Computed values

- BeCd4S5 [#82], at 1 GPa: MACE-MPA-0 (machine-learned potential) average volume per atom 22.8 Å³/atom
- Sc3VO6 [R3]: MACE-MPA-0 (machine-learned potential) compression modulus 171 GPa
- alpha-aluminium arsenate, biaxially strained by -0.75% in the (0001) plane: r²SCAN strain energy per atom 0.331 meV/atom, average in-plane normal stress (+ tensile, − compressive) -0.521 GPa
- MnReRh4Al6 [#139]: HSE average volume per atom 13.4 Å³/atom
- RuPt2Zn [#123]: GGA-PBEsol compression modulus 252 GPa
- γ-TaNO: LDA average volume per atom 13.1 Å³/atom [measured: volume = 13.51 Å³/atom (diffraction)]
- Mo2WRu3Ni6 [C2/m]: GGA-PBEsol mean density of states in a window of roughly ±0.4 eV centred on EF 0.887 states/eV per atom
- TiO2 [Pna21], -2% uniaxial strain along [010]: GFN1-xTB (tight binding) strain energy per atom 0.857 meV/atom, uniaxial stress (tension positive) -0.637 GPa